First-principles data

Within DD-r²SCANH, wurtzite beryllium telluride is found to have a calculated smallest direct gap of 3.889 eV. Experiment gives BeTe (F-43m) a smallest direct gap of 4.2 eV.
monoclinic Cd2CaCs2Se4 [C2/m] was studied in evGW0@r²SCAN, where its calculated smallest direct gap equals 2.991 eV.
tetragonal Ag2MgGeSe4 [I-4] was studied in rMS-RPBEl, where its calculated smallest direct gap equals 0.839 eV.
Within DFT-HSE06, tetragonal B3As2Sb [I-4m2] (at 10 GPa) is found to have a calculated smallest direct gap of 1.495 eV.
orthorhombic Ga2In3P3As2 [Imm2] was studied in r²SCANh, where its calculated smallest direct gap equals 1.303 eV.
Within evGW@r²SCAN, monoclinic magnesium metasilicate [C2/m] is found to have a calculated smallest direct gap of 8.902 eV. Measurements on MgSiO3 (enstatite, Pbca) find a band gap of 8.8 eV (300 K, normal-incidence specular reflectance).
In3BN3P [P3m1] (-1% biaxial strain in the (11-20) plane) was studied in HISS, where its calculated smallest direct gap equals 0.783 eV, its energy relative to the unstrained cell equals 3.042 meV/atom and its mean in-plane stress, positive in tension equals -3.393 GPa.
Within DD-PBE0, tetragonal ordered Mg0.5Hg0.5S [P-4m2] is found to have a calculated smallest direct gap of 2.128 eV.
orthorhombic Zn3CdS2Se2 [Amm2] was studied in DFT-HSE06, where its calculated smallest direct gap equals 2.229 eV.
cubic antiperovskite K3OBr was studied in HSE06@PBE, where its calculated smallest direct gap equals 2.417 eV.
Within B1WC, HfOSe [P4/nmm] is found to have a calculated smallest direct gap of 1.827 eV.
Within DFT-HSE06, tetragonal aluminium arsenide [P42/mnm] (-3.6% uniaxial strain along [110]) is found to have a calculated smallest direct gap of 1.857 eV. As measured, unstrained AlAs (F-43m) has a smallest direct gap of 3.02 eV (298 K, at zone centre).
Within HSE06+D3(BJ), rhombohedral AlBi3Te6 [R3m] is found to have a calculated smallest direct gap of 1.072 eV.
rhombohedral BiY2KO6 [R3] (at 8 GPa) was studied in WC, where its calculated smallest direct gap equals 1.927 eV.
trigonal AlIn5P4As2 [P3m1] was studied in r²SCAN50, where its calculated smallest direct gap equals 3.682 eV.
orthorhombic zinc orthosilicate [Cmmm] was studied in mTASK, where its calculated smallest direct gap equals 3.605 eV. In experiments on Zn2SiO4 (willemite, R-3), the band gap is 5.4 eV.
InAl3P3As [P3m1] was studied in HISS, where its calculated smallest direct gap equals 2.762 eV.
trigonal TlCdKCl6 [P312] was studied in GW (G₀W₀@HSE06), where its calculated smallest direct gap equals 5.265 eV.
Within HISS+SOC, Pb3Sn3S2Se4 [P-3m1] (+0.75% uniaxial strain along [1-100]) (remark: doubtful: the gap is so narrow that the bands may be crossed or inverted) is found to have a calculated smallest direct gap of 0.105 eV.
Within DFT-r2SCAN, CsRbNaAlH6 [F-43m] is found to have a calculated smallest direct gap of 3.190 eV.
Within TPSS, trigonal Mg4GeSiO8 [P3m1] (on the lattice of Mg4SnSiO8) is found to have a calculated smallest direct gap of 3.671 eV.
Within DFT-r2SCAN, tetragonal SnAlCuS4 [I-4] is found to have a calculated smallest direct gap of 1.470 eV.
cinnabar-type cadmium(II) telluride [P3121] (-0.5% uniaxial strain along [1-100]) was studied in DFT-HSE06, where its calculated smallest direct gap equals 0.979 eV, its energy relative to the unstrained cell equals 0.110 meV/atom and its uniaxial stress, positive in tension equals -0.220 GPa. As measured, unstrained CdTe (F-43m) has a band gap of 1.51 eV (single crystal, 300 K, optical absorption).
Within DFT-HSE06, tetragonal TaZrYO6 [P42nm] (on the lattice of ScZrTaO6) is found to have a calculated smallest direct gap of 5.275 eV.
Within DFT-HSE06, AlB2N3 [I-4m2] (at 3 GPa) is found to have a calculated smallest direct gap of 5.069 eV.
trigonal Ti2HfGeC4 [P3m1] (on the lattice of HfTi2SiC4) was studied in DFT-HSE06, where its calculated smallest direct gap equals 1.574 eV.
Within optB88-vdW, rhombohedral carbon dioxide [R-3c] (at 1 GPa) is found to have a calculated smallest direct gap of 6.712 eV.
Within DFT-HSE06, Cd3ZnS3Te [Pm] (-1% biaxial strain in the (010) plane) is found to have a calculated smallest direct gap of 1.805 eV, an energy relative to the unstrained cell of 1.401 meV/atom and a mean in-plane stress, positive in tension of -0.848 GPa.
tetragonal CaAg2SiTe4 [I-42m] was studied in DD-RSH-CAM, where its calculated smallest direct gap equals 2.255 eV.
Within DFT-HSE06, 2H-copper(I) aluminate (at 12 GPa) is found to have a calculated smallest direct gap of 4.021 eV.
cubic ZnBe3Se4 [P-43m] (at 10 GPa) was studied in DFT-HSE06, where its calculated smallest direct gap equals 3.323 eV.
trigonal tristrontium diphosphide [P-3m1] was studied in revM06, where its calculated smallest direct gap equals 2.842 eV.